Calculated properties

Cu3Pt (Pm-3m); EAM (force field); lowest zone-center optical phonon frequency (negative if imaginary) 143.0 cm^-1
Ni3O4 (Fd-3m), +1% biaxial strain in the (001) plane; PBEsol; lowest zone-center optical phonon frequency (negative if imaginary) 171.7 cm^-1
L12 AuNi$_{3}$; WC (remark: doubtful: the pseudopotential, basis or grid may have caused an error); lowest zone-center optical phonon frequency (negative if imaginary) 75.35 cm^-1
wurtzite AlP (P63mc), at 0.5 GPa; PBEsol; lowest zone-center optical phonon frequency (negative if imaginary) 96.82 cm^-1; average high-frequency dielectric constant 8.402; vs experiment: AlP (F-43m) at ambient pressure: electronic permittivity = 7.54
HfO$_{2}$ (P4$_{2}$/nmc); PET-OMat-S (machine-learned potential); lowest zone-center optical phonon frequency (negative if imaginary) 54.95 cm^-1
ZrSi$_{4}$C$_{5}$ (R3m), cell parameters taken from GeSi$_{4}$C$_{5}$; PBE; lowest zone-center optical phonon frequency (negative if imaginary) 11.74 cm^-1
tetragonal rutile SnO$_{2}$, [001] axis strained uniaxially by -0.75%; CHGNet 0.3.0+D3(BJ) (machine-learned potential); lowest zone-center optical phonon frequency (negative if imaginary) 74.31 cm^-1
InTi (P4/mmm); MS2; lowest zone-center optical phonon frequency (negative if imaginary) 116.4 cm^-1
Ge2PBr, sheet, -1% biaxial strain in its plane; PET-OMAD-S (machine-learned potential); lowest zone-center optical phonon frequency (negative if imaginary) 43.51 cm^-1
Y3Sc2GaN6 (P3m1); PET-OMat-S (machine-learned potential); lowest zone-center optical phonon frequency (negative if imaginary) 55.19 cm^-1
Ga$_{2}$S$_{3}$ (R$\bar{3}$c), cell parameters taken from In$_{2}$S$_{3}$; PBE; lowest zone-center optical phonon frequency (negative if imaginary) -65.16 cm^-1
NbWCN (Pmm2), -4.5% biaxial strain in the (010) plane; PET-OMat-S (machine-learned potential); lowest zone-center optical phonon frequency (negative if imaginary) 208.0 cm^-1
NbSe$_{2}$, isolated sheet, biaxially strained in plane by -1.2%; SevenNet-0 (machine-learned potential); lowest zone-center optical phonon frequency (negative if imaginary) 104.9 cm^-1
VZrSiGe (Pmm2); PET-OMat-S (machine-learned potential); lowest zone-center optical phonon frequency (negative if imaginary) 70.95 cm^-1
Cd$_{4}$STe$_{3}$ (Pm); MACE-MPA-0 (machine-learned potential); lowest zone-center optical phonon frequency (negative if imaginary) -48.71 cm^-1
Si$_{5}$Ge$_{3}$ (P$\bar{4}$3m), at a pressure of 2 GPa; LDA; lowest zone-center optical phonon frequency (negative if imaginary) 94.76 cm^-1
Cd$_{2}$AgMg (Fm$\bar{3}$m); PET-OMat-S (machine-learned potential); lowest zone-center optical phonon frequency (negative if imaginary) 91.93 cm^-1
Li$_{2}$Na$_{3}$Cl$_{5}$ (C2/m); PET-OMat-S (machine-learned potential); lowest zone-center optical phonon frequency (negative if imaginary) -55.77 cm^-1
AlInN$_{2}$ (P3m1), -2% (0001) biaxial strain; PBE; lowest zone-center optical phonon frequency (negative if imaginary) 139.1 cm^-1
Zr$_{2}$Ag (I4/mmm), cell parameters taken from CuZr$_{2}$; PET-OMat-S (machine-learned potential); lowest zone-center optical phonon frequency (negative if imaginary) 139.7 cm^-1
In$_{3}$AsSb$_{2}$ (Imm2), +0.75% (001) biaxial strain; PET-OMAD-S (machine-learned potential); lowest zone-center optical phonon frequency (negative if imaginary) 40.46 cm^-1
GaIn$_{3}$Se$_{3}$S (P3m1); PBE+D3(BJ); lowest zone-center optical phonon frequency (negative if imaginary) 19.51 cm^-1
Ge2ScGa3S8 (C222); SevenNet-0 (machine-learned potential); lowest zone-center optical phonon frequency (negative if imaginary) -176.9 cm^-1
Cr$_{2}$AgK$_{3}$O$_{8}$ (P$\bar{3}$m1); PBE; lowest zone-center optical phonon frequency (negative if imaginary) 14.16 cm^-1